Simulation summary

In3PAsN (space group Imm2) / PET-MAD-S 1.6 (machine-learned potential) / minimum optical phonon frequency ω_min at the Γ point (imaginary modes negative): 51.48 1/cm
gadolinium vanadate (space group P4/nbm, no. 125), uniaxial strain ε = -2% along [110] / HISS / average volume per atom: 12 Å^3/atom [expt.: unstrained GdVO4 (I41/amd): volume 13.86 Å³/atom (293 K, diffraction)]